Simulation summary

Sb1 Sc3 Te3 [No. 214], Mössbauer signal from 121Sb nuclei
functional: r2SCAN+rVV10
Sb Mössbauer isomer shift with respect to InSb: 1.38 mm/s
quadrupolar coupling constant at the Sb nucleus: -0.12 mm/s
main component Vzz of the EFG tensor at Sb: 0.27 ×10²¹ V/m²
ηQ(Sb): 0.00

Cu4 Sc2 Si4 Y1 [No. 71]
functional: r2SCAN
reflectivity for light of wavelength 450 nm: 50 %
reflectivity for light of wavelength 550 nm: 51 %
reflectivity for light of wavelength 633 nm: 50 %
reflectivity for light of wavelength 650 nm: 50 %

GdSI [Pmmn]
functional: r2SCAN+rVV10
pressure coefficient of the band gap dE_g/dP: -211 meV/GPa
theoretical band gap volume deformation potential: 3.07 eV
theoretical logarithmic volume derivative of the minimum direct bandgap: 2.56 eV
logarithmic volume derivative of the magnetic moment: 0.00
bulk modulus under hydrostatic loading: 14.5 GPa

Co1 Rb2 Rh2 S4 [No. 69]
functional: r2SCAN
μ_0M_s: 0.17 T

Co1 Mn1 [No. 74]
functional: r2SCAN
DOS(EF): 0.46 per eV per atom

Ba1 Ca1 Pt1 Sr2 [No. 123]
functional: r2SCAN
mean Ba Bader volume: 37.6 Å^3
mean Sr Bader volume: 29.8 Å^3
mean Ca Bader volume: 79.9 Å^3
mean Pt Bader volume: 49.2 Å^3

SrTiO3 [P21/m]
functional: HSE06
theoretical Eg: 5.79 eV
experiment: SrTiO3 (Pm-3m): band gap 3.1 eV (powder, diffuse reflectance)

Au6 Pd5 Sn1 [No. 71]
functional: r2SCAN
ε′(633 nm): -9.2
imaginary part of the dielectric function at 633 nm: 15